Computed values

LaPbS2Cl [P21/m] was studied in PBEsol, where its mean atomic volume equals 33 Å³/atom.
MgZn4Se3Te2 [R3m] ((0001)-plane biaxial strain: +2%) was studied in LDA, where its mean atomic volume equals 26 Å³/atom.
LuAlSi2O7 [C2] was studied in BLYP, where its mean atomic volume equals 11 Å³/atom.
InGa3As4 [P3m1] was studied in PBEsol, where its mean atomic volume equals 24 Å³/atom.
Within PBEsol, Ca2Zn3S4Te [R3m] is found to have a mean atomic volume of 25 Å³/atom.
Within LAK, La2TeS [P6_3/mmc] is found to have a mean atomic volume of 31 Å³/atom.
AgMgZn4 [P-6] was studied in r2SCAN, where its mean atomic volume equals 15 Å³/atom.
Within r2SCAN, In2GaBi3 [I-4m2] is found to have a mean atomic volume of 36 Å³/atom.
Within PBEsol, LaZn4Ag2 [I4/mmm] is found to have a mean atomic volume of 18 Å³/atom.
Within HSE06, SrMgAu2Si2 [P-3m1] is found to have a mean atomic volume of 20 Å³/atom.
magnesium metasilicate post-perovskite (+1% uniaxial strain parallel to [010]) was studied in rigid-ion Morse (force field), where its mean atomic volume equals 9 Å³/atom. When unstrained MgSiO3 (Pbca) is measured, the volume is 10.40 Å³/atom (diffraction).
AlInGa2S4Se2 [P1] was studied in vdW-DF2, where its mean atomic volume equals 26 Å³/atom.
Rb4HCl3 [Cmmm] (pressure: 4 GPa) was studied in r2SCAN, where its mean atomic volume equals 29 Å³/atom.
Within GFN1-xTB (tight binding), Zr3S2Se4 [P-3m1] (-1% biaxial strain in the (0001) plane) (remark: doubtful: it relaxed to a cell whose proportions differ from the given one's by over 8%) is found to have a mean atomic volume of 23 Å³/atom.
1T-PtSe2 [P-3m1] (+0.5% uniaxial strain along [11-20]) was studied in HSE06+D3(BJ) (remark: doubtful: it relaxed to a cell whose proportions differ from the given one's by over 8%), where its mean atomic volume equals 19 Å³/atom. When unstrained PtSe2 (P-3m1) is measured, the volume is 20.18 Å³/atom (diffraction).
ZnCrF6 [R-3] was studied in PBEsol (remark: doubtful), where its mean atomic volume equals 12 Å³/atom.